Simulation summary

At the r2SCAN level, Ru1 Sn3 Y1 (space group I4mm, No. 107) shows a field gradient Vzz (Y) of 0.35 ×10²¹ V/m², a field gradient's asymmetry (Y) of 0.00, a field gradient Vzz (Ru) of -0.89 ×10²¹ V/m², a field gradient's asymmetry (Ru) of 0.00, a quadrupole coupling size (Ru) of 9.91 MHz and a highest NQR line (Ru) of 2.97 MHz.

Experiment gives C6H4Cl2CoN2 (Pnma) a volume of 13.65 Å³/atom (298 K, diffraction). According to r²SCAN+rVV10, C6H4Cl2CoN2 (space group Pnma, No. 62) has a volume of 13.4 Å³ per atom.

At the r²SCAN+rVV10 level, Ba2Te3 (space group I41/amd) shows an electrons per atom (filled shells, Ba 5p) of 6.0, a band centre from the Fermi level (filled shells, Ba 5p) of -12.77 eV, an electrons per atom (filled shells, Te 5s) of 1.9, a band centre from the Fermi level (filled shells, Te 5s) of -9.88 eV, an electrons per atom (filled shells, Te 5p) of 5.0 and a band centre from the Fermi level (filled shells, Te 5p) of -1.42 eV.

According to r²SCAN+rVV10, Pt1 Rb2 S2 (space group Immm, No. 71) has a mean Bader basin volume (Rb) of 25.9 Å³, a mean Bader basin volume (Pt) of 23.6 Å³ and a mean Bader basin volume (S) of 26.8 Å³.

According to r2SCAN, Ag1 Mg2 O6 W1 (space group P1, No. 1) has an other spins edge below the valence band top of 0.05 eV and an other spins edge above the conduction band bottom of 2.53 eV.

According to r2SCAN, Ge1 La1 O6 Sb1 (space group P312, No. 149) has a field gradient Vzz (La) of -11.7 ×10²¹ V/m², a field gradient's asymmetry (La) of 0.00, a quadrupole coupling size (La) of 58.4 MHz, a highest NQR line (La) of 12.5 MHz, a field gradient Vzz (Ge) of 0.89 ×10²¹ V/m² and a field gradient's asymmetry (Ge) of 0.00.

According to r²SCAN+U+rVV10, RbBiCo2Cl8 (space group R-3) has a magnetic moment of 0.00 μB per atom.

At the r2SCAN level, SrAg6Zn2 (space group P4/mmm) shows a resistivity times mean free path along worst axis of 19.0 ×10⁻¹⁶ Ω m².